DFT results

rhombohedral NF3 (R3c) by r2SCAN+rVV10 => total magnetic moment per atom 0.00 Bohr magnetons per atom
orthorhombic SmRhS3 (Pnma) by r2SCAN meta-GGA (remark: 4f moments left out) => total magnetic moment per atom 0.00 Bohr magnetons per atom
rhombohedral VW2B6 (R-3m) by r2SCAN+rVV10 => enthalpy of formation -0.50 eV atom⁻¹
rhombohedral Mg3TaO2N2 (R-3m) by r2SCAN meta-GGA => width of the transparency window above the lowest plasmon 0.81 eV, hyperbolic bandwidth 1.65 eV, chroma in the L*a*b* color space 40, CIE L* 38, a* (redness/greenness) 37, CIELAB yellow-blue coordinate b* -15
HgV2O6 (C2/m) by r2SCAN meta-GGA => electronic contribution to the dielectric constant from r2SCAN 5.71
tetragonal BeGeSb2 (I-42d) by r2SCAN+rVV10 => κL along the highest-κ direction at room temperature (r2SCAN, BTE) 38.13 W/mK
trigonal AgBiP2Se6 (P312) by G0W0 with spin-orbit coupling => theoretical band gap 1.81 eV; vs experimental value: AgBiP2Se6 (R-3): band gap 1.4 eV (powder, 295 K, diffuse reflectance)
rhombohedral CuTaO3 (R-3c), temperature: 300 by Boltzmann equation in the hybrid HSE06 => orientation-averaged phonon thermal conductivity at room temperature calculated with the HSE06 hybrid functional 5.67 W/mK, lowest principal lattice thermal conductivity (LTC) at room temperature from an HSE06 phonon BTE calculation 5.36 W/mK, lattice thermal conductivity anisotropy ratio κ_max/κ_min at room temperature (BTE, HSE06) 1.18, mean phonon Γ/ω (HSE06, 300 K) 4.0 %, HSE06 BTE fraction of phonon thermal conductivity arising from intermode tunneling at room temperature 10.42 %
rhombohedral Ca3SiO5 (R3m) by HSE06 hybrid DFT => 300 K lattice thermal conductivity (LTC) along a from the Peierls–Boltzmann equation using HSE06 2.77 W/mK, BTE-calculated LTC along the b axis at room temperature using HSE06 2.77 W/mK, component of the lattice thermal conductivity tensor along c at room temperature (DFT-HSE06, BTE) 2.49 W/mK, Λ50 at room temperature (phonon BTE, HSE06) 13.0 nm, direction-averaged LTC in the isotopically pure limit at room temperature (phonon BTE at the HSE06 level) 2.68 W/mK, proportion of heat-carrying phonon scattering due to 4-phonon interactions at room temperature (Peierls-Boltzmann equation, HSE06 hybrid functional) 11.0 %
tetragonal TiO (I4/mmm) by r2SCAN+U => bulk modulus 170 GPa
LuBiSe2 (R-3m) by r2SCAN+rVV10, from the Fermi surface => average plasma frequency 3.83 eV
CsI2Cl5 (P-1), (001) surface by r2SCAN+rVV10 => surface energy γ 0.15 J m-2
hexagonal InSe (P-6m2) by HSE06+D3 => total magnetic moment per atom 0.00 Bohr magnetons per atom
tetragonal RaNiO3 (P4mm) by r2SCAN meta-GGA => average volume per atom 12.7 Å^3/atom
tetragonal Ti2V2W2Zn (I4/mmm) by DFT-LDA => shear modulus of elasticity 40 GPa, elastic modulus (E) 113 GPa
orthorhombic Hf2TiO6 (Pbcn) by r2SCAN meta-GGA => εs 29.9
tetragonal Zn2BeS3 (P-4m2), (116) facet by r2SCAN meta-GGA => ionization potential (IP) 6.39 eV
orthorhombic BaCdO2 (Pnma) by HSE06 hybrid DFT => enthalpy of formation -1.84 eV atom⁻¹
orthorhombic Cs3AlBi2 (Immm) by r2SCAN+rVV10 => enthalpy of formation -0.47 eV atom⁻¹
hexagonal Hf2BiN (P63/mmc) by r2SCAN meta-GGA => total magnetic moment per atom 0.00 Bohr magnetons per atom
orthorhombic NbNi2Zn (Pmmn) by r2SCAN meta-GGA => bulk modulus 193 GPa
tetragonal VRu2Rh8Ir (P4/mmm) by r2SCAN meta-GGA => bulk modulus 293 GPa
rhombohedral TiTaRe2 (R-3m), (02-21) facet by DFT (PBEsol) => electron work function 4.12 eV
ZnAl2GeSb4 (I-42m) by r2SCAN+rVV10 => shear modulus of elasticity 32 GPa, elastic modulus (E) 80 GPa